[hybrid DFT (HSE06)] cesium zinc tin telluride Cs2ZnSnTe4 [I-42m, No. 121]: calculated lowest direct bandgap = 2.08 eV, calculated Eg (with SOC) = 1.25 eV
[hybrid DFT (HSE06)] Zn2(BO3)(OH) [P2_1, No. 4]: calculated lowest direct bandgap = 5.27 eV; vs observed: band gap = 5.33 eV (powder, 295 K, diffuse reflectance)
[hybrid DFT (HSE06)] chalcopyrite silver gallium telluride: calculated lowest direct bandgap = 1.18 eV; vs observed: band gap = 1.32 eV (chalcopyrite, 300 K)
[hybrid DFT (HSE06)] sodium cobalt fluoride Na6CoF8 [Fm-3m, No. 225]: calculated lowest direct bandgap = 5.17 eV, density = 2.92 g/cm3, formation energy ΔEcp relative to the most competing phases = -1 meV/atom
[hybrid DFT (HSE06)] palladium zirconium fluoride PdZrF6 [R-3, No. 148]: calculated lowest direct bandgap = 4.40 eV
[hybrid DFT (HSE06)] Zn3TeS2 [Cc, No. 9]: calculated lowest direct bandgap = 2.50 eV, density = 4.74 g/cm3, formation energy ΔEcp relative to the most competing phases = 41 meV/atom
[hybrid DFT (HSE06)] potassium indium selenide KIn5Se8 [C2/m, No. 12]: calculated lowest direct bandgap = 1.55 eV, calculated Eg (with SOC) = 1.42 eV
[hybrid DFT (HSE06)] lutetium hafnate pyrochlore: calculated lowest direct bandgap = 4.20 eV
[r2SCANh] La2ZnO4 [Pnma]: calculated lowest direct bandgap = 4.13 eV, density = 5.62 g/cm3, formation energy ΔEcp relative to the most competing phases = 40 meV/atom
[hybrid DFT (HSE06)] VBO4 [I-4, No. 82]: calculated lowest direct bandgap = 4.55 eV
[hybrid DFT (HSE06)] lithium zinc tin sulfide Li2ZnSnS4 [Pc, No. 7]: calculated lowest direct bandgap = 3.38 eV, calculated Eg (with SOC) = 3.37 eV; vs observed: band gap = 2.87 eV (powder, diffuse reflectance)
[hybrid DFT (HSE06)] bismuth molybdenum oxide Bi6MoO12 [R-3, No. 148]: calculated lowest direct bandgap = 2.96 eV, calculated Eg (with SOC) = 2.43 eV
[hybrid DFT (HSE06)] lanthanum borate (LaBO3) [Pnma, No. 62]: calculated lowest direct bandgap = 6.77 eV
[hybrid DFT (HSE06)] Lu2CdS4 [Fd-3m]: calculated lowest direct bandgap = 2.14 eV, calculated Eg (with SOC) = 2.09 eV; vs observed: band gap = 2.5 eV (powder, 300 K, optical)
[hybrid DFT (HSE06)] SrSiN2 [P2_1/c, No. 14]: calculated lowest direct bandgap = 4.27 eV, calculated Eg (with SOC) = 4.12 eV; vs observed: optical gap = 4.2 eV (roughly, at an unstated temperature), band gap = 4.2 eV (powder, diffuse reflectance)
[hybrid DFT (HSE06)] byströmite (magnesium antimonate): calculated lowest direct bandgap = 3.20 eV, calculated Eg (with SOC) = 3.21 eV; vs observed: optical gap = 4.3 eV (powder, optical), band gap = 4.05 eV (powder, UV-vis diffuse reflectance)
[hybrid DFT (HSE06)] Cu2Ga2TeS3 [C2]: calculated lowest direct bandgap = 1.81 eV, calculated Eg (with SOC) = 1.77 eV
[hybrid DFT (HSE06)] cadmium beryllium telluride Cd4BeTe5 [I-4, No. 82]: calculated lowest direct bandgap = 1.98 eV, calculated Eg (with SOC) = 1.67 eV
[hybrid DFT (HSE06)] Cs4PbCl6 [R-3c]: calculated lowest direct bandgap = 5.20 eV, calculated Eg (with SOC) = 4.47 eV; vs observed: optical gap = 4.37 eV (optical absorption), optical gap = 4.32 eV (polycrystal, optical absorption)
[hybrid DFT (HSE06)] gallium vanadium fluoride GaVF6 [R-3, No. 148]: calculated lowest direct bandgap = 3.77 eV, calculated Eg (with SOC) = 3.73 eV
[hybrid DFT (HSE06)] Zn2TiO4 [I-42d]: calculated lowest direct bandgap = 5.00 eV; vs observed: Zn2TiO4 (cubic inverse spinel, Fd-3m): optical gap = 3.44 eV (direct Tauc plot, phase assigned within multiphase powder, diffuse reflectance Tauc plot)
[hybrid DFT (HSE06)] Al2Ge2O7 [C2/c]: calculated lowest direct bandgap = 5.61 eV, calculated Eg (with SOC) = 5.61 eV, density = 4.07 g/cm3, formation energy ΔEcp relative to the most competing phases = 12 meV/atom
[hybrid DFT (HSE06)] Sr3MgGe2O8 [C2/c, No. 15]: calculated lowest direct bandgap = 5.66 eV
[hybrid DFT (HSE06)] YCrTeO6 [P-31c, No. 163]: calculated lowest direct bandgap = 4.77 eV, density = 5.51 g/cm3, formation energy ΔEcp relative to the most competing phases = -22 meV/atom